α-NiS (space group P63/mmc)
functional: HSEsol
remark: doubtful
⟨vF⟩: 4.290 10⁵ m/s

CaTaO3 (space group P4/mbm, no. 127)
functional: LDA
θD from the mean sound velocity: 486.8 K

AsSeBr (space group P2_1/m, no. 11)
functional: r2SCAN+D3(BJ)
mean atomic volume: 26.6 Å^3/atom

HfMnPt2 (space group I4/mmm)
functional: SevenNet-l3i5 (machine-learned potential)
mean atomic volume: 16.4 Å^3/atom

Ag3CuAu2Sn2 (space group Amm2, no. 38)
functional: r2SCAN
enthalpy of formation: 0.03 eV atom⁻¹

HfTi2GeO8 (space group Cmm2, no. 35)
functional: r2SCAN+D3(BJ)
remark: without LO-TO splitting
highest Γ-point phonon frequency: 825 cm⁻¹

Ru3ZnSiGe (space group I4/mmm, no. 139)
functional: PBEsol
electronic density of states near the Fermi level (within about 0.4 eV): 0.612 states/eV per atom

CaRhZn2 (space group R3m), on the lattice of CaAgZn2
functional: r2SCAN
resistivity ρ at 300 K: 23.8 uOhm cm

Tl2PdHgCl6 (space group C2/m, no. 12)
functional: HSE06
calculated minimum vertical band gap: 2.950 eV

MgGaN (space group P4/nmm, no. 129)
functional: BEEF-vdW
mean atomic volume: 13.0 Å^3/atom

CaSiO3 (space group Imma, no. 74)
functional: r2SCAN
mean atomic volume: 9.1 Å^3/atom
lab value: CaSiO3 (P-1): volume = 13.26 Å³/atom (diffraction)

BiSAt (space group P2_1/m, no. 11), +1.5% uniaxial strain along [100]
functional: LDA
mean atomic volume: 34.6 Å^3/atom

Sr2Sn3O8 (space group C2/m)
functional: r2SCAN+D3(BJ)-ATM
mean atomic volume: 14.8 Å^3/atom

ordered Sb1.5P1.5AsAl (space group Imm2, no. 44)
functional: HSE06
mean atomic volume: 25.9 Å^3/atom

ScInO3 (space group Pmn2_1, no. 31)
functional: HSE06
remark: doubtful
directionally averaged hole effective mass (harmonic mean): 1.780 mₑ

Al7AsSb6 (space group R3m, no. 160)
functional: PET-MAD-S 1.6 (machine-learned potential)
elastic stiffness c44: 25.12 GPa
ν_VRH: 0.274
empirically predicted hardness HV: 4.240 GPa
longitudinal acoustic velocity (polycrystalline average): 4.676 km s⁻¹
transverse elastic wave velocity in the polycrystal: 2.608 km s⁻¹
θD from the mean sound velocity: 282.8 K

SrCuSn (space group P63/mmc)
functional: PBEsol
min. optical phonon freq. at Γ (imag. as negative): 57.36 cm⁻¹
phonon resistivity ρph perpendicular to c at T = 300 K: 32.74 uOhm cm
c-axis electron-phonon resistivity at 300 K: 222.6 uOhm cm
λep: 0.670
conduction-electron mean free path at 300 K: 4.300 nm

AsP3Te6 (space group Cm, no. 8)
functional: r2SCAN+D3(BJ)
average nearest-neighbor distance around As (CN = 3): 2.670 angstrom
average nearest-neighbor distance around P (CN = 3): 2.655 angstrom

wurtzite MgTe, +0.75% biaxial strain in the (0001) plane
functional: WC
min. optical phonon freq. at Γ (imag. as negative): 36.84 cm⁻¹

Ba2SrSiO5 (space group I4/mcm, no. 140)
functional: r2SCAN+D3(BJ)
maximum phonon frequency at Γ (simulation cell): 909.5 cm⁻¹

ilmenite-type LiNbO3, +1% biaxial strain in the (0001) plane, other dimensions held
functional: PBEsol
remark: without LO-TO splitting
highest Γ-point phonon frequency: 765 cm⁻¹
lab value: unstrained LiNbO3 (R-3): highest zone-centre phonon = 738 cm⁻¹ (powder, Raman scattering)

SrYGa2 (space group Amm2)
functional: SCAN+rVV10
remark: doubtful: the average over energy may be far from the value at the Fermi level itself, and can even change the other way
electronic density of states near the Fermi level (within about 0.2 eV): 0.584 states/eV per atom

LaAlGe (space group P-6m2, no. 187)
functional: LDA
remark: doubtful
⟨vF⟩: 3.633 10⁵ m/s

Zr2GaP (space group Cmcm, no. 63)
functional: r2SCAN+SOC
electronic density of states near the Fermi level (within about 0.2 eV): 0.391 states/eV per atom

WRu3AlGa (space group I4/mmm, no. 139)
functional: SCAN+rVV10
calculated electronic band gap: 0.00 eV

MgRuSn2O6 (space group C2/m, no. 12)
functional: MACE-MPA-0 (machine-learned potential)
polycrystalline shear modulus in the Voigt-Reuss-Hill approximation: 32.73 GPa
aggregate Young's modulus Y (VRH): 89.20 GPa
ν_VRH: 0.362
longitudinal acoustic velocity (polycrystalline average): 4.918 km s⁻¹
transverse elastic wave velocity in the polycrystal: 2.284 km s⁻¹
θD from the mean sound velocity: 333.2 K

Ta2TiVC4 (space group Pmm2, no. 25)
functional: PBEsol
θD from the mean sound velocity: 442.1 K

AlBAs2 (space group P-4m2, no. 115), -1% biaxial strain in the (100) plane
functional: PBEsol
remark: without LO-TO splitting
highest Γ-point phonon frequency: 629 cm⁻¹

Mg2Hg4Se5Te (space group P3m1)
functional: MGGAC
remark: doubtful: the gap is so narrow that the bands may be inverted
average electron effective mass: 0.09 mₑ

Sc2PO (space group R-3m, no. 166)
functional: N12
in-plane ρ0 × λ (⊥ c): 13.72 10⁻¹⁶ Ω m²
ρ × λ parallel to the c axis: 11.21 10⁻¹⁶ Ω m²

PtTe2 (space group P-3m1, no. 164), +1% uniaxial strain along [11-20]
functional: PET-OMat-S (machine-learned potential)
mean atomic volume: 26.1 Å^3/atom
lab value: unstrained PtTe2 (P-3m1): volume = 24.43 Å³/atom (diffraction)

MnAu2 (space group I4/mmm, no. 139)
functional: WC
enthalpy of formation: -0.11 eV atom⁻¹